Simulation summary

HSE06 gives CsK2YI6 [R3] a computed maximum bandgap in the neighbourhood of the Fermi energy of 4.710 eV and a computed HOMO-LUMO gap of 4.710 eV.

HSE06 gives a Na-on-In substitution in indium nitride (InN) (substitution level 1/24) a computed maximum bandgap in the neighbourhood of the Fermi energy of 0.271 eV, a computed HOMO-LUMO gap of 0.271 eV, a net spin magnetization integrated over the cell of 2 μ_B and a largest local magnetic moment (spin contribution) of 0.391 μ_B. Measurements on undoped InN (P63mc) find a band gap of 0.7 eV (approximate).

evGW0@r²SCAN predicts that rhombohedral GaLaO3 [No. 167] has a computed maximum bandgap in the neighbourhood of the Fermi energy of 5.890 eV and a computed HOMO-LUMO gap of 5.890 eV. As measured, GaLaO3 (orthorhombic perovskite, Pnma) has a band gap of 4.4 eV.

HSE06 predicts that a neutral Se vacancy defect (site 5 of 8) in ordered Hg0.125Zn0.875Se [No. 6] (simulation box of 32 atoms) has a computed maximum bandgap in the neighbourhood of the Fermi energy of 1.641 eV and a computed HOMO-LUMO gap of 1.641 eV.

PBEsol gives Pt substituting for Al (site 2 of 2) in CaAl2O4 [P21/m] (6.25% Pt) a computed maximum bandgap in the neighbourhood of the Fermi energy of 1.808 eV and a computed HOMO-LUMO gap of 0.736 eV.

DD-r²SCANH predicts that a Si-on-As substitution in AsOF [No. 33] (substitution level 1/8) has a computed maximum bandgap in the neighbourhood of the Fermi energy of 5.361 eV, a computed HOMO-LUMO gap of 5.361 eV, a net spin magnetization integrated over the cell of 1 μ_B and a largest local magnetic moment (spin contribution) of 0.315 μ_B.

r²SCANh predicts that KH3Cu2P2O8F2 [No. 12] (remark: doubtful) has a computed maximum bandgap in the neighbourhood of the Fermi energy of 2.873 eV.

evGW@r²SCAN gives a neutral La vacancy defect in rubidium lanthanum sulfide (RbLaS2) [No. 166] (simulation box of 28 atoms) (remark: doubtful: a single step from semilocal orbitals may not be sound here) a computed maximum bandgap in the neighbourhood of the Fermi energy of 3.537 eV and a computed HOMO-LUMO gap of 0.817 eV. When RbLaS2 (R-3m) is measured, the band gap is 3.84 eV (doped, band edge in photoluminescence excitation).

HSE06 gives ordered In0.25Ga0.5Al0.25P [No. 38] a computed maximum bandgap in the neighbourhood of the Fermi energy of 2.146 eV and a computed HOMO-LUMO gap of 2.146 eV.

HSE06 gives barium zinc oxide (Ba2ZnO3) [No. 15] a computed maximum bandgap in the neighbourhood of the Fermi energy of 4.438 eV and a computed HOMO-LUMO gap of 4.438 eV.

HSE06 predicts that an As-on-Bi substitution in skippenite (Bi2Se2Te) (substitution level 1/14) has a computed maximum bandgap in the neighbourhood of the Fermi energy of 1.326 eV and a computed HOMO-LUMO gap of 1.326 eV. When undoped Bi2Se2Te (alloy, R-3m) is measured, the band gap is 0.25 eV (ARPES at 10-80 K).

HSE06 predicts that a Bi-on-Zr substitution in ZrGeO4 [No. 88] (substitution level 1/8) has a computed maximum bandgap in the neighbourhood of the Fermi energy of 3.842 eV and a computed HOMO-LUMO gap of 0.000 eV.

r2SCAN gives chalcopyrite InAgS2 a computed maximum bandgap in the neighbourhood of the Fermi energy of 0.811 eV and a computed HOMO-LUMO gap of 0.811 eV. In the lab, it shows a band gap of 1.9 eV (chalcopyrite, 298 K, low-temperature form).

SCAN+rVV10 predicts that a neutral Br vacancy defect (site 2 of 2) in francium gold bromide (Fr4AuBr3) [No. 65] (simulation box of 32 atoms) has a computed maximum bandgap in the neighbourhood of the Fermi energy of 3.076 eV and a computed HOMO-LUMO gap of 0.278 eV.

HSE06 predicts that a Cl-on-Se substitution in CsPSSe2 [No. 71] (substitution level 1/16) has a computed maximum bandgap in the neighbourhood of the Fermi energy of 1.425 eV and a computed HOMO-LUMO gap of 0.000 eV.

HSE06 gives a Cu-on-Zn substitution in ordered Cd0.5Zn0.5Te [No. 160] (substitution level 1/7) a computed maximum bandgap in the neighbourhood of the Fermi energy of 1.623 eV and a computed HOMO-LUMO gap of 0.000 eV.

r²SCAN+D3(BJ)-ATM gives a neutral Ga vacancy defect (site 2 of 3) in ordered Ga0.75Al0.25Se [No. 186] (simulation box of 48 atoms) a computed maximum bandgap in the neighbourhood of the Fermi energy of 0.537 eV and a computed HOMO-LUMO gap of 0.000 eV.

vdW-DF2 gives ordered In0.375Ga0.625N [No. 6] a computed maximum bandgap in the neighbourhood of the Fermi energy of 0.701 eV and a computed HOMO-LUMO gap of 0.701 eV.

DD-RSH-CAM predicts that a La-on-Ba substitution in barium oxide (BaO) [No. 136] (substitution level 1/16) has a computed maximum bandgap in the neighbourhood of the Fermi energy of 3.074 eV and a largest local magnetic moment (spin contribution) of 0.014 μ_B. When undoped BaO (cubic, Fm-3m) is measured, the band gap is 3.8 eV (300 K).

r²SCAN0+SOC predicts that lithium oxide (Li2O) [No. 62] has a computed maximum bandgap in the neighbourhood of the Fermi energy of 9.027 eV and a computed HOMO-LUMO gap of 9.027 eV. When Li2O (Fm-3m) is measured, the optical gap is 6.6 eV (optical absorption).

DD-RSH-CAM predicts that a S-on-Te substitution (next to 4 Cd) in ordered Cd0.75Hg0.25Te [No. 38] (substitution level 1/16) has a computed maximum bandgap in the neighbourhood of the Fermi energy of 1.149 eV and a computed HOMO-LUMO gap of 1.149 eV. When Cd0.75Hg0.25Te (alloy, F-43m) is measured, the optical gap is 1.03 eV (film, electrodeposited, annealed at 300 C, optical absorption).

WC gives a Sr-on-La substitution in lanthanum lutetium oxide (LaLuO3) [No. 62] (substitution level 1/8) a computed maximum bandgap in the neighbourhood of the Fermi energy of 4.130 eV and a computed HOMO-LUMO gap of 0.000 eV. When undoped LaLuO3 (perovskite, Pnma) is measured, the optical gap is 5.6 eV.

PBEsol predicts that a Bi-on-Nb substitution in M-NbYO4 (substitution level 1/4) has a computed maximum bandgap in the neighbourhood of the Fermi energy of 2.002 eV and a computed HOMO-LUMO gap of 2.002 eV. Experimentally, undoped NbYO4 (monoclinic fergusonite, C2/c) has a band gap of 4.55 eV (powder, UV-vis diffuse reflectance).

PBEsol gives a Cl-on-Se substitution in Ag2BeGeSe4 [No. 82] (substitution level 1/16) (remark: doubtful) a computed maximum bandgap in the neighbourhood of the Fermi energy of 0.367 eV.